DFT results

| Formula | Symmetry | expt. | Method | Remark | Calculated bandgap [eV] |
|---|---|---|---|---|---|
| Tl2Cu3O4 | Cmmm | - | r2SCAN+rVV10 | - | 0.00 |
| terbium scandium oxide (TbScO3) | R-3 | TbScO3 (Pnma): optical gap 5.61 eV (extrapolated as a direct edge, at an unstated temperature, by spectroscopic ellipsometry, on a film) | HSE06 | 4f levels left out | 6.09 |
| Gd2OSe2 | Pnma | - | r²SCAN | - | 1.98 |
| Hf(AsO4)Cl | P4/nmm | - | r²SCAN | - | 4.89 |
| calcium copper zinc arsenide (Ca2CuZn2As3) | P63/mmc | - | DD-RSH-CAM with spin-orbit coupling | - | 0.85 |
| 3R-MoTe2 | - | MoTe2 (2H, P63/mmc): band gap 0.86 eV (300 K, near-infrared transmission in diamond anvil cell) | HSE06 | - | 1.24 |
| lutetium actinium sulfide (LuAcS3) | Pnma | - | HSE06 | - | 1.51 |
| CaP2N4 | I-4 | - | evGW0 | - | 7.11 |